Computed values

We ran r²SCAN+D3(BJ) on Mg$_{2}$CdZn$_{2}$Se$_{5}$(100) surface in Imm2 (t$_{film}$ = 8.2 Å) and found that its ionisation energy is 6.19 eV. When La$_{8}$Ag$_{2}$Al(110) surface in C2/m (t$_{film}$ = 9.8 Å) is calculated with HISS (remark: doubtful: it includes the strain energy of another functional's geometry), the surface formation energy is 0.90 J/m². We ran PBEsol on a neutral Nb antisite on the In site in Nb$_{2}$Ru$_{3}$In in P4/mmm (24-atom host supercell, chemical potentials taken from the elemental phases) and found that its formation energy E$_{f}$ is 0.55 eV. We ran WC on Mg$_{3}$RhAg$_{2}$(110) surface in P4/mmm (t$_{film}$ = 11.2 Å) and found that its work function Φ is 3.76 eV. When Ca$_{5}$Au$_{4}$Ge(110) surface in P4/mmm (t$_{film}$ = 5.0 Å) is calculated with HSE06 (remark: doubtful), the DOS within ~0.2 eV of E$_{F}$ is 0.427 states/eV per atom. We ran PBEsol on LaScAl$_{2}$(110) surface in P4/mmm (t$_{film}$ = 10.0 Å) and found that its surface formation energy is 1.10 J/m². When substitutional Ge on the Sn site in SnSiO$_{4}$ in Cmmm (substitution level 1/4) is calculated with mBJ, the calculated maximum bandgap in the neighbourhood of the Fermi energy is 4.102 eV and the calculated energy of the lowest unoccupied state relative to the highest occupied state is 4.102 eV. When a (001)-oriented film of CmAs (thickness ≈ 12 Å) is calculated with HSE06, the net magnetization is 3.50 μ_B/atom. We ran PBEsol on Sc$_{4}$RhAu$_{2}$Ag(10$\bar{1}$0) surface in R$\bar{3}$m (t$_{film}$ = 5.4 Å) and found that its surface formation energy is 1.43 J/m². We ran r2SCAN on RuPtZnAl in F$\bar{4}$3m and found that its formation enthalpy is -0.68 eV per atom. When BaSO$_{4}$(100) surface in Pnma (t$_{film}$ = 13.3 Å) is calculated with HSE06, the surface formation energy is 0.56 J/m². We ran PBEsol on SrMg$_{3}$Cu(110) surface in P2$_{1}$/m (t$_{film}$ = 8.1 Å) and found that its DOS within ~0.2 eV of E$_{F}$ is 0.614 states/eV per atom. We ran PBEsol on the neutral S vacancy (site 2 of 2) in Zr$_{2}$TiMnS$_{6}$ in R3 (30-atom simulation cell) and found that its average outward displacement of the defect's nearest neighbors is 0.250 Å and its largest atomic shift in the host crystal is 0.379 Å. In the lab, MnGaGe (P4/nmm) shows an ordered moment of 1.66 μB (Cu2Sb type, for Mn, M(I) site). We ran r2SCAN on MnGaGe in P4/nmm and found that its DOS within ~0.4 eV of E$_{F}$ is 0.455 states/eV per atom, its spin polarization near the Fermi level is -21.38 % and its maximum local spin moment is 3.370 Bohr magnetons. We ran PBEsol on V$_{5}$Al$_{3}$ in I$\bar{4}$m2 and found that its calculated VBM–CBM gap is 0.00 eV. When Ta$_{2}$MnRu in P4/mmm is calculated with PBEsol, the DOS within ~0.2 eV of E$_{F}$ is 0.896 states/eV per atom, the average Fermi velocity is 2.950 10⁵ m/s and the maximum local spin moment is 0.048 Bohr magnetons. When neutral interstitial O in Pb$_{4}$SeTe$_{3}$ in Pmmm (32-atom simulation cell) is calculated with r2SCAN, the largest atomic shift in the host crystal is 0.630 Å. We ran r2SCAN on Ti3Ni2AgAl15 in Cm and found that its ρ is 3.936 g/cm3, its average nearest-neighbour interatomic distance is 2.667 Å, its cell parameter a is 4.980 Å, its b is 8.628 Å, its c lattice constant is 15.28 Å and its β angle of the conventional unit cell is 96.29 °. When Ag$_{3}$Cu(11$\bar{2}$0) surface in P$\bar{6}$m2 (t$_{film}$ = 4.2 Å) is calculated with PET-OMAD-S (machine-learned potential), the surface formation energy is 1.27 J/m². When Co$_{3}$Pt$_{4}$Cu(110) surface in P4/mmm (t$_{film}$ = 9.5 Å) is calculated with r²SCAN+rVV10, the net magnetization is 0.96 μ_B/atom. Measurements on AgGaSe2 (I-42d) find a volume of 24.42 Å³/atom (diffraction). We ran PBEsol on chalcopyrite AgGaSe$_{2}$ in I$\bar{4}$2d and found that its mean atomic volume is 24.3 Å3/atom. We ran LDA on RhPtSi in F-43m and found that its DOS within ~0.4 eV of E$_{F}$ is 0.316 states/eV per atom. When substitutional Ag on the In site in SrMg$_{2}$PtIn in I4mm (substitution level 1/5) is calculated with r²SCAN+SOC, the DOS within ~0.4 eV of E$_{F}$ is 0.480 states/eV per atom. We ran r2SCAN on the neutral Sc vacancy (11-fold site) in Sc$_{2}$Pd$_{3}$Sn$_{2}$ in R3m (28-atom host supercell, chemical potentials taken from the elemental phases) and found that its formation energy E$_{f}$ is 3.15 eV.